{"formula": "BiSbTe3", "sg": "P2/m", "xc": "DFT-LDA", "remark": "doubtful: the gap is so narrow that the bands may be crossed or inverted", "theoretical band gap [eV]": 0.01}
{"formula": "rhombohedral Al4P2AsSb", "sg": "R3m, #160", "xc": "DFT (PBEsol)", "energy of formation [eV per atom]": -0.37}
{"formula": "(100) orthorhombic Y3Ru surface", "sg": "Pnma, #62", "case": "slab thickness = 10.8 Å", "xc": "CHGNet 0.3.0 (machine-learned potential)", "surface energy [J/m²]": 0.75}
{"formula": "(110) tetragonal PtNiAl2 surface", "sg": "P4/mmm, #123", "case": "slab thickness = 8.4 Å", "xc": "DFT (PBEsol)", "density of states within about 0.2 eV of the Fermi level [states/eV per atom]": 0.487}
{"formula": "B2 MgRh", "xc": "DFT (PBEsol)", "density of states within about 0.4 eV of the Fermi level [states/eV per atom]": 0.711}
{"formula": "Al4AsSb3", "sg": "I-42m", "case": "neutral Sb vacancy (site 2 of 2), 32-atom cell, from the pure elements", "xc": "DFT (r2SCAN)", "defect formation energy [eV]": 4.01}
{"formula": "(001) monoclinic CoNiGeSi surface", "sg": "P2_1, #4", "case": "slab thickness = 4.5 Å", "xc": "DFT (PBE)", "remark": "doubtful: it includes the strain energy of another functional's geometry", "surface energy [J/m²]": 1.17}
{"formula": "WMoN2", "sg": "P63/mmc", "xc": "PET-OMat-S (machine-learned potential)", "remark": "without LO-TO splitting", "top optical phonon [cm⁻¹]": 582}
{"formula": "(11-20) rhombohedral ordered Sn0.5Ge0.25Si0.25 surface", "sg": "R3m, #160", "case": "4.2 Å slab, dangling bonds saturated with H", "xc": "DFT (r2SCAN)", "electron affinity [eV]": 3.17}
{"formula": "hexagonal Nb2W3C2N3", "sg": "P-6m2, #187", "case": "phosphorus at the carbon position, 1-in-8 replacement", "xc": "r2SCAN+rVV10", "density of states within about 0.4 eV of the Fermi level [states/eV per atom]": 0.243}
{"formula": "FeSi-type PtAl", "xc": "DFT (PBEsol)", "lattice constant a [Å]": 4.868, "density [g/cm³]": 12.79, "mean distance to the nearest neighbour [Å]": 2.596, "shortest distance between two atoms [Å]": 2.596, "measured": "a = 4.863 Å (FeSi type, powder XRD with LaB6 standard), density = 12.8 g/cm³ (X-ray)"}
{"formula": "Ba2CoWO6", "sg": "Fm-3m", "case": "neutral Ba vacancy, 30-atom cell, from the pure elements", "xc": "DFT (PBEsol)", "defect formation energy [eV]": 6.64}